DFT results

| Compound | Space group | Method | Formation energy [eV/atom] | measured |
|---|---|---|---|---|
| CaC2-type barium acetylide | - | PBEsol | 0.16 | formation enthalpy = -74.9 kJ/mol (298.15 K) |
| LaCOB | No. 8 | r2SCAN+D4 | -3.24 | - |
| MgIn2S4 | Imma | r2SCAN+D4 | -1.06 | - |
| celestine (SrSO4) | Pnma | r2SCAN+rVV10 | -2.49 | formation enthalpy = -1453.1 kJ/mol, or -2.5101 eV/atom (298 K) |
| BeTe | F-43m | HSE06 | -0.50 | - |
| nickel thiophosphate | No. 12 | r2SCAN0 | -0.68 | - |
| thulium nickel borocarbide | No. 139 | r2SCAN+D4 | -0.60 | - |
| Cu2MnIn | Fm-3m | vdW-DF2 | 0.15 | - |
| CdI2-type magnesium iodide | - | HSE06, corrected for spin-orbit coupling | -1.19 | formation enthalpy = -86.8 kcal/mol, or -1.25 eV/atom (298 K) |
| W2BiSmO9 | No. 62 | optB88-vdW | -2.55 | - |
| andradite (Fe2Ca3Si3O12) | - | optB88-vdW | -2.81 | formation enthalpy = -5771 kJ/mol (andradite, 298 K) |
| FeSi-type RuGe | - | r2SCAN | -0.26 | - |
| GdIr2 | Fd-3m | LAK | -0.82 | formation enthalpy = -210 kJ/mol (powder, direct synthesis calorimetry) |
| Rh2Si | No. 62 | B3LYP | -0.75 | - |
| Zn2GeO4 | R-3 | PBE | -1.55 | - |
| LaTi2Al20 | Fd-3m | RPBE | -0.24 | - |
| chalcopyrite lithium gallium telluride | - | revPBE+D3 | -0.56 | - |
| EuZnGeS4 | Fddd | HSE06+D3 | -1.13 | - |
| Bi2Ge3O9 | No. 176 | r2SCAN+D3 | -1.68 | - |
| C14 Mn2Sc | - | RPBE | -0.13 | - |
| SrCu2O2 | I41/amd | SCAN | -1.53 | - |
| D024 Pd3Ti | No. 194 | optB86b-vdW | -0.67 | formation enthalpy = -260 kJ/mol (powder, direct synthesis calorimetry) |
| Au2Hf | No. 139 | AM05 | -0.60 | - |
| chalcopyrite copper indium sulfide | No. 122 | PBE | -0.49 | formation enthalpy = -222 kJ/mol, or -0.574 eV per atom (give or take 0.034, from 902 to 1,110 K, by Knudsen-cell mass spectrometry) |
| trirutile-type nickel tantalate | - | r2SCANh | -2.78 | - |
| silver iodate | No. 29 | optB86b-vdW | -0.37 | formation enthalpy = -171 kJ/mol (at 298 K, from a thermochemical table) |
| GaTb4SbS9 | No. 41 | rVV10 | -1.64 | - |
| Cd2SrSb2 | No. 164 | HSEsol | -0.62 | - |
| LaRhO3 | Pnma | HSE06+D3 | -2.36 | - |
| D024 Pd3Hf | - | BEEF-vdW | -0.83 | formation enthalpy = -0.917 eV per atom |
| α-cadmium phosphide | - | HSE06 | -0.13 | formation enthalpy = -27.4 kcal/mol (298 K) |
| C14 HfAl2 | P63/mmc | optB88-vdW | -0.43 | - |